r2SCAN+rVV10 predicts that hexagonal ordered Sn0.5Si0.5C (#187) has a mean atomic volume of 17 Å³/atom. PBE gives low-temperature trilithium arsenate a mean atomic volume of 11 Å³/atom. PBE predicts that tetragonal ordered Ba0.5Sr0.5Te (#123) has a mean atomic volume of 41 Å³/atom. In the lab, ZrGeO4 (I41/a) shows a volume of 10.41 Å³/atom (diffraction). rigid-ion Morse (force field) gives scheelite-type zirconium germanate a mean atomic volume of 11 Å³/atom. In experiments on PbTe (Fm-3m), the volume is 33.60 Å³/atom (diffraction). r2SCAN predicts that rock-salt lead(II) telluride (#225) has a mean atomic volume of 35 Å³/atom. Experimentally, C (R-3m) has a volume of 8.74 Å³/atom (diffraction). rev-vdW-DF2 gives rhombohedral graphite (carbon) (#166) a mean atomic volume of 9 Å³/atom. SevenNet-l3i5 (machine-learned potential) predicts that tetragonal Al6Co (#139) has a mean atomic volume of 15 Å³/atom. r2SCAN predicts that tetragonal ordered RbCl0.5I0.5 (#123) has a mean atomic volume of 37 Å³/atom. PBE gives tetragonal Nb2SiN (#123) a mean atomic volume of 14 Å³/atom. Measurements on Sr2Pt2Cd (Immm) find a volume of 24.86 Å³/atom (293 K, diffraction). CHGNet 0.3.0 (machine-learned potential) gives Sr2Pt2Cd (Immm) a mean atomic volume of 25 Å³/atom. MACE-MPA-0 (machine-learned potential) predicts that monoclinic ordered Si0.5Ge0.2Sn0.3 (#8) has a mean atomic volume of 25 Å³/atom. When La (Fm-3m) is measured, the volume is 37.03 Å³/atom (diffraction). r2SCAN predicts that fcc lanthanum has a mean atomic volume of 37 Å³/atom. PET-OMat-S (machine-learned potential) gives ScTaGe4 (F222) a mean atomic volume of 17 Å³/atom. optB88-vdW predicts that rhombohedral Pt3Se4S2 (#146) (remark: doubtful: it relaxed to a cell whose proportions differ from the given one's by over 8%) has a mean atomic volume of 21 Å³/atom. In experiments on Ca2CuO2Cl2 (I4/mmm), the volume is 15.99 Å³/atom (diffraction). PET-OMat-S (machine-learned potential) predicts that Ca2CuO2Cl2 (I4/mmm) has a mean atomic volume of 17 Å³/atom. PBEsol gives vacancy-ordered double perovskite cesium hexaiodotellurate a mean atomic volume of 43 Å³/atom. PBEsol gives tetragonal MnCuAs (#129) (remark: not the ground state) a mean atomic volume of 14 Å³/atom. PBEsol predicts that hexagonal Ta3WV2C6 (#174) has a mean atomic volume of 11 Å³/atom. LDA predicts that rhombohedral AlZnScO4 (#160) has a mean atomic volume of 10 Å³/atom. LDA gives trigonal MoNbSe3S (#156) a mean atomic volume of 19 Å³/atom. PET-MAD-S 1.6 (machine-learned potential) predicts that trigonal CGeSi6 (#156) has a mean atomic volume of 18 Å³/atom. r2SCAN gives tetragonal GaNaTe2 (#122) a mean atomic volume of 34 Å³/atom. PBEsol gives tetragonal WZrTe8 (#89) a mean atomic volume of 29 Å³/atom. PBEsol gives L12 Cu3Fe (remark: not the ground state) a mean atomic volume of 11 Å³/atom.